DFT results

- GeO₄Pb₃ [Cm, No. 8]: PBE theoretical E_g (direct) 1.547 eV
- O₄TiV [Cmmm, No. 65], uniaxial [001] strain of +3%: PBE a 6.448 Å, unit cell dimension b 6.503 Å, c-axis lattice parameter 2.993 Å, density 4.308 g/cm3, average nearest-neighbor distance 1.951 Å, distance from titanium to the closest atom in its first coordination shell 1.968 Å
- Janus SSeSn: PBE+D3(BJ) a 3.754 Å, c-axis lattice parameter 5.909 Å, density 5.289 g/cm3, average nearest-neighbor distance 2.643 Å, distance from selenium to the closest atom in its first coordination shell 2.699 Å, longest center-to-vertex distance in the Se coordination polyhedron 2.699 Å
- AgIn [P3m1, No. 156], ε = +1.6% along [0001], all other strain components zero: revPBE average band velocity magnitude at E_F 9.266 10⁵ m/s
- GaIn₃Se₃Te [Cm, No. 8], uniaxial [001] strain of -1%: optB86b-vdW (remark: doubtful: the gap is so narrow that the bands may be inverted) hole effective mass (harmonic mean over directions) 0.107 m0
- O₂Ti [P3₁21, No. 152], uniaxial [11̄00] strain of -0.8%: Buckingham (force field) E_strain 0.127 meV atom⁻¹, uniaxial tensile stress (negative in compression) -0.231 GPa
- As4SeO [Pc], at 4 GPa: r2SCAN+D3(BJ) density of states N(E) averaged over approximately E_F ± 0.4 eV 0.287 states/eV per atom
- CoRh [P4/mmm]: PBE a 2.659 Å, c-axis lattice parameter 10.71 Å, density 10.64 g/cm3, average nearest-neighbor distance 2.548 Å, distance from rhodium to the closest atom in its first coordination shell 2.614 Å, longest center-to-vertex distance in the Rh coordination polyhedron 2.705 Å
- N₂SbTh₂ [I4/mmm, No. 139], at a pressure of 2 GPa: PBEsol volume 21 Å³/atom [measured: N2SbTh2 (I4/mmm) at ambient pressure: volume = 22.25 Å³/atom (diffraction)]
- HfN₃Ti₂ [C2/m, No. 12], C2/m site ordering: RPBE enthalpy of formation -1.7 eV atom⁻¹
- MoN₃W₂ [P3m1, No. 156], -2% biaxial strain parallel to (0001): PBE volume 12 Å³/atom
- V2CoP2 [Pnnm]: PBE enthalpy of formation -0.5 eV atom⁻¹
- O₂PbSeZr [P4/mmm, No. 123], at a pressure of 5 GPa: PBEsol lowest zone-center optical phonon frequency (negative if imaginary) -211.4 cm^-1
- B₁₂Zr [Fm3̄m, No. 225]: PBEsol enthalpy of formation -0.2 eV atom⁻¹
- AsB₂N [P6̄m2, No. 187]: rev-vdW-DF2 electron effective mass m* 0.12 m0
- BaO₆SrTi₂ [Cm, No. 8], under biaxial strain of +2% in the (001) plane, other dimensions fixed: PBEsol average nearest-neighbor distance 2.042 Å, distance from strontium to the closest atom in its first coordination shell 2.630 Å, longest center-to-vertex distance in the Sr coordination polyhedron 3.060 Å
- AlCu [P1̄, No. 2]: PET-OMat-S (machine-learned potential) volume 14 Å³/atom [measured: AlCu (C2/m): volume = 14.03 Å³/atom (diffraction)]
- Al₃O₉Sc₂Y [Cmmm, No. 65]: PBEsol theoretical E_g (direct) 2.022 eV
- W2CoAl5 [P4/mmm], +1.5% uniaxial strain along [100], other dimensions held: PBE density of states N(E) averaged over approximately E_F ± 0.2 eV 0.417 states/eV per atom, spin polarization near E_F -55.02 %, highest spin moment of any atom 1.327 μB
- YAgV2O6 [Pmn21]: PBE+U volume 11 Å³/atom
- Mo₂NbSe₈W [Imm2, No. 44], under biaxial strain of +1.5% in the (010) plane, other dimensions fixed: PBE+D3(BJ) average nearest-neighbor distance 2.548 Å, distance from selenium to the closest atom in its first coordination shell 2.539 Å, longest center-to-vertex distance in the Se coordination polyhedron 2.597 Å
- ordered ZnS₀.₇₅Se₀.₂₅ [Pm, No. 6]: GLLB-SC electron effective mass m* 0.19 m0
- CN₄Nb₄Ti [C2/m, No. 12], uniaxial [100] strain of +2%: PBEsol volume 10 Å³/atom
- ClCrP [P6̄m2, No. 187]: rev-vdW-DF2 volume 20 Å³/atom
- A-type La₂O₃, -1.6% biaxial strain parallel to (0001): TPSS electron effective mass m* 1.22 m0
- Cu₂GaInSe₄ [I4̄, No. 82], +2% biaxial strain parallel to (001): mBJ theoretical band-gap energy 0.5 eV
- beta-ClCu: r2SCAN volume 19 Å³/atom [measured: volume = 21.25 Å³/atom (diffraction)]
- ordered GeS₀.₅Se₀.₅ [P2₁/m, No. 11], +3.6% biaxial strain parallel to (001): r2SCAN theoretical E_g (direct) 1.359 eV [measured: unstrained GeS0.5Se0.5 (alloy, Pnma): smallest direct gap = 1.38 eV (polarised absorption and photoreflectance)]
- HgZn4Te5 [I-4]: vdW-DF-cx hole effective mass (harmonic mean over directions) 0.132 m0
- alpha-Zr, uniaxial [0001] strain of -0.5%: PBE (remark: without LO-TO splitting) highest-frequency Γ mode without LO–TO splitting 149 cm^-1
- CTiV [P3m1, No. 156]: MACE-MPA-0 (machine-learned potential) C44 45.49 GPa, Poisson's ratio (Voigt–Reuss–Hill average) 0.341, longitudinal wave speed c_L in a polycrystal 7.593 km/s, aggregate shear-wave velocity V_S 3.726 km/s, Θ_D (elastic) 545.1 K
- TaWCo3Cu [R3m]: MACE-MPA-0 (machine-learned potential) enthalpy of formation 0.0 eV atom⁻¹